Simulation summary

[DFT (PBE)] CdZn3S4 in #156, +2.4% [0001] uniaxial strain, lateral dimensions fixed: lowest optical phonon at the zone centre (negative if imaginary) = 44.57 cm⁻¹, mean electronic relative permittivity = 6.033
[DFT (PBEsol)] YCuSe2 in P21/c, -1.5% biaxial strain in the (100) plane: longest distance from Se to its first shell of neighbours = 2.518 Å, strain normal to the (100) plane = 1.543 %
[PET-OMat-S (machine-learned potential)] Co3InO6 in #146: bulk modulus = 190 GPa
[DFT (PBEsol)] Ru3Cu3Al2 in #166, lattice fixed to that of Ag3Cu3Al2: mean distance to the nearest neighbour = 2.556 Å, mean distance from the Ru site to its 14 nearest neighbours = 2.811 Å
[DFT (r2SCAN)] Ti2Co2GeSi in #174, -1.5% strain applied along the [0001] axis: volume = 13.0 Å³/atom
[rigid-ion Morse (force field)] pyrite-type SiO2 in #205, pressurized to 8 GPa: volume = 7.8 Å³/atom; vs experiment: SiO2 (P3221) at ambient pressure: volume = 12.58 Å³/atom (298 K, diffraction)
[DFT (r2SCAN)] Ga2SeS in P3m1, P3m1 order with 0% unlike pairs (remark: doubtful: it includes the strain energy of another functional's geometry): energy relative to the P-6m2 order with 33% unlike pairs = 0.140 meV/atom
[DFT (PBE)] Ge2Si5C in Pm: volume = 18.4 Å³/atom
[PET-OMat-S (machine-learned potential)] BaPbSn2O6 in #123, pressurized to 10 GPa: volume = 13.5 Å³/atom
[DFT (r2SCAN)] orthorhombic ZnSiN2 in #33, pressurized to 15 GPa: volume = 9.7 Å³/atom
[DFT (LDA)] delta-TaN in Fm-3m: density = 15.64 g/cm³, mean distance to the nearest neighbour = 2.179 Å, lattice constant a = 4.359 Å, mean distance from the Ta site to its 6 nearest neighbours = 2.179 Å; vs experiment: density = 15.6 g/cm³ (δ, fcc), a = 4.33 Å (cubic)
[DFT (PBE)] HfZrGeTiO8 in I-4: computed smallest direct gap = 3.396 eV
[rev-vdW-DF2] osbornite (TiN): density of states within about 0.2 eV of the Fermi level = 0.421 states/eV per atom, mean Fermi velocity = 7.047 10⁵ m/s
[DFT (PBEsol)] fluorite-type SrCl2, (001) in-plane biaxial strain of +1%: lowest optical phonon at the zone centre (negative if imaginary) = 135.0 cm⁻¹, mean electronic relative permittivity = 2.995, long-wavelength refractive index (mean over directions) = 1.731, birefringence (extraordinary less ordinary index) = -0.003; vs experiment: unstrained SrCl2 (Fm-3m): electronic permittivity = 2.86 (single crystal, 300 K, from classical oscillator fit to measured reflectivity, far-infrared reflectivity), refractive index = 1.6
[DFT (LDA)] CrZrCN in #123 (remark: not the ground state; doubtful: it includes the strain energy of another functional's geometry): formation energy = -0.63 eV/atom
[DFT (PBE)] GaAlPBi in #6: density = 5.247 g/cm³, mean distance to the nearest neighbour = 2.489 Å